DFT results

Crystal & Symmetry & Case & Functional & Remark & Result & lab value \\
\hline
KScTe₂ & R-3m, rhombohedral & - & r²SCAN & - & Debye temperature from elastic constants 227.1 K & - \\
BaCaHgP₂ & P1, triclinic & P1-type order, 57% pairs of dissimilar atoms & GGA-PBEsol & - & E_form -0.87 eV per atom & - \\
Cu₈ScSi₈U₃ & I4mm, tetragonal & - & BEEF-vdW & - & density of electronic states g(E) within roughly 0.4 eV on either side of the Fermi level 0.943 states/eV per atom; spin polarization ratio near the Fermi energy 61.98 %; highest spin moment of any atom 2.150 μB & - \\
MoO₉TiW & P4mm, tetragonal & - & r²SCAN & doubtful & ⟨dNN⟩ 1.834 Å; cell parameter along the c axis 11.75 Å; ⟨dNN⟩ (W site, 6-fold coordination) 1.903 Å & - \\
rocksalt LaS & Fm-3m, cubic & - & AM05 & - & elastic tensor component C44 23.93 GPa; Poisson's ratio νH in the Hill approximation 0.288; longitudinal wave velocity of the polycrystalline aggregate 5.051 km/s; aggregate shear-wave velocity VS 2.756 km/s; Debye temperature from elastic constants 313.6 K & Debye temperature = 276 K (calorimetric, low-temperature specific heat) \\
CoCuP & F-43m, cubic & - & optPBE-vdW & - & density of electronic states g(E) within roughly 0.2 eV on either side of the Fermi level 0.855 states/eV per atom; average vF 4.294 10⁵ m/s; isotropic shear modulus μ (Hill approximation) 50.31 GPa; Young's modulus (Voigt–Reuss–Hill average) 136.2 GPa; elastic tensor component C11 210.3 GPa; elastic tensor component C12 127.8 GPa & - \\
Ca2MgGeN & P4/mmm & - & HSE & - & lowest optical phonon frequency at Γ (imaginary shown as negative) 52.13 cm-1 & - \\
Cd₃Mg₂STe₄ & Cm, monoclinic & - & r²SCAN & - & average volume per atom 32.3 Å^3/atom & - \\
MgPt₄Ti₂Zn & R-3m, rhombohedral & - & r²SCAN & - & calculated density 13.12 g/cm³; ⟨dNN⟩ 2.688 Å; length of lattice vector a 4.420 Å; cell parameter along the c axis 21.68 Å; ⟨dNN⟩ (Ti site, 8-fold coordination) 2.708 Å & - \\
Co₂Fe₂Mn₃ & R3m, rhombohedral & (0001)-plane biaxial strain: +1% & MEAM (force field) & - & strain energy Es 1.969 meV atom⁻¹; mean in-plane stress σ∥ (positive = tensile) 2.620 GPa & - \\
Mn₃Nb₂Ta & P4/mmm, tetragonal & - & r²SCAN & - & calculated band gap Eg 0.00 eV & - \\
LaHf & Pm-3m & - & GGA-PBEsol & without LO-TO splitting & highest Γ-point phonon frequency 128 cm-1 & - \\
EuAuP & I-4m2 & - & HSE & - & calculated band gap Eg 0.00 eV & - \\
Y4Te3S4 & C2/m & - & r²SCAN & - & average volume per atom 27.9 Å^3/atom & - \\
Cd₄Ge₃Sr & P4/mmm, tetragonal & - & SevenNet-0 (machine-learned potential) & - & E_form -0.20 eV per atom & - \\
Heusler Co2MnGa & Fm-3m & - & GGA-PBEsol & - & magnetic moment 1.02 μB per atom & saturation moment per atom = 1.012 μB (L21 full Heusler (Cu2MnAl type), magnetometry) \\
Cr₄TaW₄ & I4/mmm, tetragonal & (001)-plane biaxial strain: -2% & GGA-PBEsol & - & average volume per atom 13.7 Å^3/atom & - \\
Fe₂Mn₅Ni₃ & C2/m, monoclinic & in the Fe₂Pt₅Ni₃ lattice & r²SCAN & - & density of electronic states g(E) within roughly 0.2 eV on either side of the Fermi level 0.603 states/eV per atom; spin polarization ratio near the Fermi energy -45.25 %; highest spin moment of any atom 3.870 μB & - \\
CoHfSi & Pnma, orthorhombic & (010)-plane biaxial strain: -1% & GGA-PBEsol & - & calculated band gap Eg 0.00 eV & - \\
Bi₂Hf₆Zn & P-62m, hexagonal & - & PET-MAD-S 1.6 (machine-learned potential) & - & E_form -0.22 eV per atom & - \\
CoNaP₂V & I-4m2, tetragonal & - & MACE-MPA-0 (machine-learned potential) & - & lowest optical phonon frequency at Γ (imaginary shown as negative) 124.4 cm-1 & - \\
ordered PbS₀.₇₅Te₀.₂₅ & C2/m, monoclinic & uniaxial strain ε = +0.75% along [100] & HSE & - & calculated band gap Eg 0.94 eV & - \\
Al₄GaSiY₂ & Amm2, orthorhombic & - & r²SCAN & - & E_form -0.49 eV per atom & - \\
C₃Hf₃N₂Ta₂ & I4/mmm, tetragonal & - & N12 & - & E_form -1.16 eV per atom & - \\
CoIrNiV & Pmmm, orthorhombic & - & GGA-PBEsol & without LO-TO splitting & highest Γ-point phonon frequency 256 cm-1 & - \\
Ni2GeSi & Pmc21 & +0.8% uniaxial strain along [100] & r²SCAN & - & average volume per atom 12.6 Å^3/atom & - \\
CoFePd₄ & P2₁/m, monoclinic & - & GGA-PBEsol & - & average volume per atom 13.6 Å^3/atom & - \\
Ge₂LaRu₂Sr & P4mm, tetragonal & - & GGA-PBEsol & - & average volume per atom 22.0 Å^3/atom & - \\
AgFLaSb & P4/nmm, tetragonal & uniaxial strain ε = -1% along [001] & MS-B86bl & - & density of electronic states g(E) within roughly 0.2 eV on either side of the Fermi level 0.032 states/eV per atom & - \\
NOV₆ & R-3, rhombohedral & - & HSE & - & average volume per atom 11.0 Å^3/atom & - \\
In4PSb3 & R3m & -0.75% uniaxial strain along [0001] & r²SCAN & - & ⟨ε⊥⟩ 0.178 % & - \\
Cu4Ag2Al9 & C2/m & -0.75% uniaxial strain along [010] & r²SCAN & - & longest Cu–X distance (X = first-shell neighbor) 2.977 Å; ⟨ε⊥⟩ 0.300 % & - \\